ordered Cs0.5Rb0.5Cl [P4/mmm, no. 123] by PBE+D3(BJ) → cell volume per atom 33.4 Å³/atom
copper indium selenide [Pmn21, no. 31] by HSE → calculated VBM–CBM gap 0.00 eV; vs observed: CuInSe2 (I-42d): band gap = 1.05 eV (optical absorption)
Ru3LaSi2 [P6/mmm, no. 191] by GGA-PBEsol → cell volume per atom 16.3 Å³/atom; vs observed: Ru3LaSi2 (P63/m): volume = 16.55 Å³/atom (diffraction)
titanium(II) bromide, 2D slab by WC → calculated VBM–CBM gap 0.27 eV